compound & space group & case & expt. & functional & remark & volume [Å³/atom] \\
\hline
indium bismuthide (InBi) & P63/mmc, #194 & - & InBi (P4/nmm): volume 29.88 Å³/atom (diffraction) & r2SCAN & - & 31.0 \\
Cu2MnS3SeSi & Cm, #8 & at 5 GPa & - & PET-OMat-S (machine-learned potential) & - & 18.2 \\
LuCuBi2 & P4/nmm & - & - & r2SCAN & - & 23.9 \\
Bi2WO6 & Aea2 & -1.5% biaxial strain in the (001) plane & unstrained Bi2WO6 (Pca21): volume 13.53 Å³/atom (296 K, diffraction) & r2SCAN & - & 13.6 \\
Al3NbRu4 & Cmmm, #65 & -1.6% biaxial strain parallel to (100) & - & PBEsol & - & 13.5 \\
TiP-type AsHf & P63/mmc, #194 & +1% biaxial strain parallel to (0001) & - & LDA & - & 19.1 \\
BaF6NaNi & C2, #5 & - & - & MACE-MPA-0 (machine-learned potential) & doubtful & 16.9 \\
Cu2Ga3Sn & Cmmm, #65 & - & - & r2SCAN & - & 16.7 \\
Au2BiSe & R-3m, #166 & - & - & HSE06 & - & 22.8 \\
LiNbO3-type zinc metagermanate & R3c, #161 & -0.8% biaxial strain parallel to (11-20) & - & PBEsol & - & 9.5 \\
InSbTe2 & C2/m & - & - & LDA & - & 35.7 \\
Al3Ni2Ru4SiTi2 & I4mm, #107 & -3% biaxial strain parallel to (001) & - & r2SCAN & - & 12.6 \\
ZrV2C2 & Immm & - & - & HSE06 & - & 12.1 \\
Li4O6Rb2U & P-3m1, #164 & - & - & MACE-MPA-0 (machine-learned potential) & - & 14.7 \\
Ni7Pt & P-6m2, #187 & ε_[11-20] = +1.5%, uniaxial & - & HSE06 & doubtful: the cell isn't fully relaxed & 12.4 \\
rock-salt YN & Fm-3m & -0.8% biaxial strain in the (110) plane & unstrained YN (Fm-3m): volume 14.50 Å³/atom (diffraction) & HSE06 & - & 14.3 \\